First-principles data

YCaBaAsO6 (space group F-43m) by PBE0@PBE => calculated bandgap 5.93 eV
Sn5Si7 (space group P3m1), on the lattice of Ge5Si7 by DFT (PBEsol) => calculated bandgap 0.00 eV
Sn3NbS7Se (space group P3m1) by PBE+D3(BJ) => calculated bandgap 0.00 eV
Ga8Hf (space group I4/mmm) by AM05 => calculated bandgap 0.00 eV
Al2BiLaO6 (space group P-3m1) by HSE06@PBE => calculated bandgap 3.25 eV
Sn2GeTe3 (space group P-3m1), +1.8% shear strain between [1-100] and [11-20] by vdW-DF-cx (remark: doubtful: the gap is so narrow that the bands may be crossed or inverted) => calculated bandgap 0.13 eV
MnCl2 (space group C2/m), +2.25% shear strain between [100] and [010] by DFT (PBEsol) => calculated bandgap 1.72 eV
ordered AlAs0.75P0.25 (space group P-43m) by B3LYP => calculated bandgap 2.80 eV
Li3Bi (space group P63/mmc) by GW (G0W0 from PBE) => calculated bandgap 0.89 eV; vs expt.: Li3Bi (Fm-3m): band gap 0.7 eV (thermal gap)
HfTiRu2O8 (space group P2/m) by r2SCAN meta-GGA => calculated bandgap 0.00 eV
SnSi5C6 (space group Cm), -1% biaxial strain in the (001) plane by HSE06@PBE => calculated bandgap 2.24 eV
ScInN2 (space group R-3m), +2% biaxial strain in the (0001) plane, other dimensions held by DFT-LDA => calculated bandgap 1.65 eV
PtSnSe2S2, two-dimensional structure, +1.5% biaxial strain in its plane by HSE06@PBE => calculated bandgap 1.56 eV
WMo3S6Se2 (space group Cm), at 6 GPa by PBE0@PBE => calculated bandgap 1.62 eV
PdLi2O2 (space group Immm) by r2SCAN0 => calculated bandgap 4.17 eV
cubic ZrBaO3 (space group Pm-3m) by GW (G0W0 from PBE) => calculated bandgap 4.68 eV; vs expt.: band gap 5.0 eV (perovskite, powder, optical spectroscopy)
SnInCo3S2 (space group R-3m), +3% biaxial strain in the (11-20) plane by GW (G0W0 from PBE) => calculated bandgap 0.48 eV
Cd4Se3Te (space group Cm) by r2SCAN meta-GGA => calculated bandgap 0.81 eV
VZr2HfSe8 (space group R3m), at 4 GPa by optB86b-vdW => calculated bandgap 0.00 eV
In2TeSe (space group Cm) by B3LYP => calculated bandgap 0.92 eV
SnZrBa2O6 (space group P4/mmm) by DFT (PBE) => calculated bandgap 2.91 eV; vs expt.: BaZr0.5Sn0.5O3 (alloy, Pm-3m): band gap 4.2 eV (UV-vis diffuse reflectance at room temperature)
Cd5MgSe5Te (space group Cm) by GLLB-SC => calculated bandgap 1.52 eV
SiO2 (space group Fddd), +3.6% uniaxial strain along [001] by HSE06@PBE => calculated bandgap 7.43 eV; vs expt.: unstrained SiO2 (amorphous, fused silica): band gap 9.0 eV (298 K)
BaCaHf2O6 (space group Amm2), on the lattice of BaSrHf2O6 by PBE0 => calculated bandgap 6.03 eV